First-principles data

Cs2AgYCl6 (Fm-3m), +1% biaxial strain in the (001) plane
functional: PBEsol
ρ_calc: 3.764 g/cm³
mean nearest-neighbor separation: 2.837 Å
min. Cl–1NN distance: 2.604 Å
longest Cl–neighbour distance in the first coordination sphere: 2.723 Å
strain perpendicular to the (001) plane: -0.972 %

trigonal HfSSe (P3m1)
functional: PBE+D3(BJ)
ρ_calc: 7.013 g/cm³
mean nearest-neighbor separation: 2.579 Å
lattice constant a: 3.655 Å
lattice constant c: 5.926 Å
Hf-site bond length averaged over the 6 nearest neighbours: 2.601 Å

C15 HfZn2 (Fd-3m)
functional: r2SCAN
ρ_calc: 10.63 g/cm³
mean nearest-neighbor separation: 2.723 Å
lattice constant a: 7.283 Å
Hf-site bond length averaged over the 16 nearest neighbours: 3.053 Å
expt.: a = 7.32 Å (diffraction)

CdZnSiO4 (Pmma)
functional: PBE
ρ_calc: 5.626 g/cm³
mean nearest-neighbor separation: 1.887 Å
lattice constant a: 6.029 Å
b-axis length: 3.013 Å
lattice constant c: 8.770 Å
Si-site bond length averaged over the 6 nearest neighbours: 1.883 Å

rhombohedral S₄Se₃Zn₇ (R3m)
functional: r2SCAN
ρ_calc: 4.676 g/cm³
mean nearest-neighbor separation: 2.361 Å
lattice constant a: 3.893 Å
lattice constant c: 66.78 Å
Zn-site bond length averaged over the 4 nearest neighbours: 2.385 Å

rhombohedral Co₃Pb₂S₂ (R-3m)
functional: PBEsol
ρ_calc: 9.657 g/cm³
mean nearest-neighbor separation: 2.313 Å
lattice constant a: 5.396 Å
lattice constant c: 13.41 Å
Co-site bond length averaged over the 2 nearest neighbours: 2.154 Å

trigonal ordered MoS₁.₅Se₀.₅ (P-3m1), P-3m1 order with 5% unlike pairs
functional: PBE+D3(BJ)
ρ_calc: 5.687 g/cm³
mean nearest-neighbor separation: 2.421 Å
lattice constant a: 3.179 Å
lattice constant c: 24.49 Å

trigonal BrPSn (P3m1)
functional: r2SCAN+rVV10
ρ_calc: 4.731 g/cm³
mean nearest-neighbor separation: 2.684 Å
lattice constant a: 3.875 Å
lattice constant c: 6.198 Å
P-site bond length averaged over the 3 nearest neighbours: 2.522 Å

trigonal Mg₂S₃SeZn₂ (P3m1)
functional: PBEsol
ρ_calc: 3.402 g/cm³
mean nearest-neighbor separation: 2.379 Å
lattice constant a: 3.924 Å
lattice constant c: 12.98 Å
Mg-site bond length averaged over the 4 nearest neighbours: 2.469 Å

orthorhombic CMoNNb (Pmm2)
functional: PBEsol
ρ_calc: 8.543 g/cm³
mean nearest-neighbor separation: 2.184 Å
lattice constant a: 2.922 Å
b-axis length: 5.658 Å
lattice constant c: 5.052 Å
Mo-site bond length averaged over the 6 nearest neighbours: 2.186 Å

CuFeSn2O6 (R3)
functional: PBE
ρ_calc: 6.274 g/cm³
mean nearest-neighbor separation: 2.033 Å
lattice constant a: 5.381 Å
lattice constant c: 14.34 Å
Sn-site bond length averaged over the 6 nearest neighbours: 2.111 Å

PbSi3C2Ge2 (R3m)
functional: rev-vdW-DF2
ρ_calc: 5.750 g/cm³
mean nearest-neighbor separation: 2.163 Å
lattice constant a: 3.189 Å
lattice constant c: 45.32 Å
mean first-shell distance ⟨R⟩ for the Pb site: 2.451 Å

trigonal AlCu₂InO₄ (P312)
functional: PBE
ρ_calc: 5.667 g/cm³
mean nearest-neighbor separation: 1.927 Å
lattice constant a: 5.398 Å
lattice constant c: 11.60 Å

tetragonal LaNaO₄Ti (I4mm)
functional: PBEsol
ρ_calc: 5.105 g/cm³
mean nearest-neighbor separation: 2.057 Å
lattice constant a: 3.783 Å
lattice constant c: 12.45 Å
Na-site bond length averaged over the 9 nearest neighbours: 2.660 Å

orthorhombic Ba₂I₂O (Cmmm)
functional: PBE
ρ_calc: 4.951 g/cm³
mean nearest-neighbor separation: 3.075 Å
lattice constant a: 6.194 Å
b-axis length: 15.10 Å
lattice constant c: 3.905 Å
I-site bond length averaged over the 12 nearest neighbours: 3.865 Å

Hf3WO8 (P-4m2)
functional: r2SCAN
ρ_calc: 10.98 g/cm³
mean nearest-neighbor separation: 2.056 Å
lattice constant a: 3.556 Å
lattice constant c: 10.13 Å
W-site bond length averaged over the 4 nearest neighbours: 2.036 Å

orthorhombic Au₂CdLiNi₄ (Pmmm)
functional: LDA
ρ_calc: 12.00 g/cm³
mean nearest-neighbor separation: 2.571 Å
lattice constant a: 2.755 Å
b-axis length: 5.400 Å
lattice constant c: 6.961 Å
Ni-site bond length averaged over the 12 nearest neighbours: 2.641 Å

Lu2O3 (P-3m1)
functional: LDA
ρ_calc: 11.17 g/cm³
mean nearest-neighbor separation: 2.174 Å
lattice constant a: 3.503 Å
lattice constant c: 5.566 Å
Lu-site bond length averaged over the 7 nearest neighbours: 2.269 Å
expt.: Lu2O3 (Ia-3): density = 9.4 g/cm³ (powder)

rhombohedral HgPb₃Se₄ (R-3m)
functional: PBE
ρ_calc: 8.277 g/cm³
mean nearest-neighbor separation: 3.039 Å
lattice constant a: 4.340 Å
lattice constant c: 41.99 Å
Hg-site bond length averaged over the 6 nearest neighbours: 2.953 Å

orthorhombic As₃B₂In (Fmm2)
functional: r2SCAN+rVV10
ρ_calc: 4.663 g/cm³
mean nearest-neighbor separation: 2.046 Å
lattice constant a: 7.303 Å
b-axis length: 11.10 Å
lattice constant c: 6.349 Å
As-site bond length averaged over the 2 nearest neighbours: 1.969 Å

cubic ordered AlSb₀.₂₅As₀.₇₅ (P-43m)
functional: PBE
ρ_calc: 3.755 g/cm³
mean nearest-neighbor separation: 2.523 Å
lattice constant a: 5.858 Å
Al-site bond length averaged over the 4 nearest neighbours: 2.538 Å

Hg2ZnS2Se (Imm2)
functional: PBEsol
ρ_calc: 6.938 g/cm³
mean nearest-neighbor separation: 2.417 Å
lattice constant a: 4.095 Å
b-axis length: 12.22 Å
lattice constant c: 5.833 Å
Hg-site bond length averaged over the 4 nearest neighbours: 2.574 Å

tetragonal double perovskite Sr2CdWO6 (I4/m)
functional: LDA
ρ_calc: 7.155 g/cm³
mean nearest-neighbor separation: 2.067 Å
lattice constant a: 5.645 Å
lattice constant c: 8.266 Å
Cd-site bond length averaged over the 6 nearest neighbours: 2.224 Å

tetragonal CuPt₄Ta₂Ti₃ (P4mm)
functional: PBEsol
ρ_calc: 14.84 g/cm³
mean nearest-neighbor separation: 2.745 Å
lattice constant a: 2.782 Å
lattice constant c: 19.50 Å
mean first-shell distance ⟨R⟩ for the Pt site: 2.880 Å